Ba4Mn4MoO3(PO4)(P2O7)3 (P1, No. 1) was studied in r2SCAN+U, where its bulk modulus K equals 66 GPa.

Hf3CuBe5 (P-62m) was studied in r2SCAN, where its calculated density equals 8.85 g/cm3, its signed distance to the hull of all other phases (positive above) equals 43 meV per atom, its atomization energy per atom equals 4.84 eV atom⁻¹ and its DOS at the Fermi level equals 0.51 per eV per atom.

Within r2SCAN, Pd11Ag24Te (Cm, No. 8) is found to have a Young's modulus of elasticity of 98 GPa.

Within r2SCAN, the TiMnCo(101) surface (Cmcm, No. 63) is found to have a surface energy per unit area of 2.33 J m⁻².

La3GaO6 (R-3, No. 148) (no spin) was studied in r2SCAN+rVV10, where its E_form equals -3.26 eV atom⁻¹.

Sr3Cd2As2Se2 (R-3m, No. 166) was studied in r2SCAN+rVV10, where its atomic volume equals 27.7 A^3/atom.

ZnMnMo4O8 (F-43m, No. 216) was studied in r2SCAN+U, where its E_form equals -1.93 eV atom⁻¹.

two-layer pseudowollastonite (CaSiO3) (C2/c) was studied in r2SCAN+rVV10, where its atomic volume equals 13.0 A^3/atom. Experiment gives it a volume of 13.27 Å³/atom (diffraction).

Ba3Nb2VO9 (P6_3mc, No. 186) was studied in HSE06, where its calculated E_gap equals 1.24 eV.

Within HSEsol, In15BAs16 (I-43m, No. 217) is found to have an atomic volume of 26.4 A^3/atom.

Sc2SbSe (Fd-3m) was studied in r2SCAN, where its elongation of the equilibrium crystal shape equals 1, its equilibrium morphology flatness equals 1, its Wulff area fraction of the main facet family equals 100 %, its area-averaged γ of the equilibrium crystal shape (ECS) equals 0.49 J m⁻² and its formation energy of a 5-nanometer particle equals -1.354 eV atom⁻¹.

Within r2SCAN, CrCo2Pt4 (C2/m, No. 12) is found to have a net magnetic moment μ of 0.26 μB/atom.

Within r2SCAN, TaMo2SnN (P4/nmm) is found to have an atomic volume of 15.6 A^3/atom.

Within r2SCAN, the NaCu5Cd2Ga4(101) surface (P4/mbm, No. 127) is found to have a surface energy per unit area of 0.80 J m⁻².

MnIn18Ga17As35Se (Pm, No. 6) was studied in r2SCAN+rVV10, where its shear modulus μ equals 34 GPa.

Within r2SCAN, the Zr3Tl2C2(0001) surface (R-3m, No. 166) (remark: on (0001), next to Tl) is found to have an Ea(H2O(g) dissociative adsorption, r2SCAN) of 1.03 eV, an energy barrier for H2O dissociation from the molecularly adsorbed state (r²SCAN) of 1.24 eV, a r²SCAN transition state energy for dissociative chemisorption of H2O of 1.03 eV and a DFT-r2SCAN energy of side-by-side H2O dissociation products of 0.45 eV.

Within HSE06, Li2MnTe2 (P-3m1, No. 164) is found to have a calculated E_gap of 2.42 eV.

Within r2SCAN+rVV10, LiRhCdSn (R-3m, No. 166) is found to have an atomic volume of 16.6 A^3/atom.

Within HSE06, Li2Ga2TiGeO8 (P2_12_12_1, No. 19) is found to have a calculated E_gap of 5.04 eV.

Within r2SCAN, Zr3Be2Si2Sb2 (P-3m1, No. 164) is found to have an atomic volume of 18.1 A^3/atom.

the K2C2O4(011) surface (Pbam, No. 55) was studied in r2SCAN+rVV10, where its surface energy per unit area equals 0.37 J m⁻².

Within r2SCAN, Y2Hf7N10 (C2/m, No. 12) is found to have a bulk modulus K of 186 GPa.

Within r2SCAN+U, Be2NiMnAl2O8 (P21/m) is found to have a bulk modulus K of 216 GPa.

MnGeO4 (P42/m) was studied in r2SCAN, where its highest magnetic moment on any atom equals 2.45 μ_B, its volume magnetization μ0M equals 0.00 T and its energy by which FM order is favored over the best competing order equals -50 meV per magnetic atom.